{"compound": "HfGeTe4", "space_group": "Cmc2_1", "method": "PBE+D3(BJ)", "mean atomic volume [Å^3/atom]": 28.0, "measured": "volume = 29.03 Å³/atom (290 K, diffraction)"}
{"compound": "BiPb2ScO6", "space_group": "Amm2", "method": "PBE", "mean atomic volume [Å^3/atom]": 15.2}
{"compound": "Al4SeS3", "space_group": "P3m1", "method": "PBE+D3(BJ)", "mean atomic volume [Å^3/atom]": 22.1}
{"compound": "Sb2Se3", "space_group": "Pnma", "system": "biaxially strained by +2.25% in the (100) plane", "method": "PBE+D3(BJ)", "mean atomic volume [Å^3/atom]": 27.0, "measured": "unstrained Sb2Se3 (Pnma): volume = 26.92 Å³/atom (diffraction)"}
{"compound": "NbTaP4", "space_group": "Cm", "system": "uniaxial strain ∥ [100]: +1.2%", "method": "PET-MAD-S 1.6 (machine-learned potential)", "mean atomic volume [Å^3/atom]": 16.1}
{"compound": "HfZrN2", "space_group": "P4/mmm", "method": "LDA", "mean atomic volume [Å^3/atom]": 11.3}
{"compound": "Mo2WTaP4", "space_group": "Pmm2", "system": "biaxially strained by -1.6% in the (001) plane", "method": "PET-OMat-S (machine-learned potential)", "mean atomic volume [Å^3/atom]": 14.6}
{"compound": "Sn2HfPb3O9", "space_group": "Cmmm", "method": "MACE-MPA-0 (machine-learned potential)", "mean atomic volume [Å^3/atom]": 14.1}
{"compound": "MnTiCaSrO6", "space_group": "Pmmm", "method": "PBEsol", "mean atomic volume [Å^3/atom]": 11.0}
{"compound": "SnSSe", "space_group": "C2/m", "system": "-0.75% uniaxial strain along [010]", "method": "PET-OMat-S+D3(BJ) (machine-learned potential)", "mean atomic volume [Å^3/atom]": 24.2}
{"compound": "CrTiCN", "space_group": "Pmmm", "system": "+1.2% biaxial strain in the (001) plane", "method": "PBE", "mean atomic volume [Å^3/atom]": 9.6}
{"compound": "In2PAs", "space_group": "P-4m2", "method": "PBE+rVV10L", "mean atomic volume [Å^3/atom]": 27.6}
{"compound": "AlSc2P3", "space_group": "P-6m2", "system": "external pressure of 5 GPa", "method": "PET-MAD-S 1.6 (machine-learned potential)", "mean atomic volume [Å^3/atom]": 17.7}
{"compound": "β-Si3N4", "space_group": "P6_3/m", "system": "biaxially strained by +1.5% in the (0001) plane", "method": "GFN1-xTB (tight binding)", "mean atomic volume [Å^3/atom]": 11.6, "measured": "unstrained Si3N4 (P63/m): volume = 10.39 Å³/atom (150 K, diffraction)"}
{"compound": "Ga2PAs", "space_group": "P3m1", "system": "biaxially strained by +3% in the (0001) plane", "method": "LDA", "mean atomic volume [Å^3/atom]": 22.0}
{"compound": "HfSiO4", "space_group": "F-43m", "method": "r²SCAN+SOC", "mean atomic volume [Å^3/atom]": 22.9, "measured": "HfSiO4 (I41/amd): volume = 10.73 Å³/atom (diffraction)"}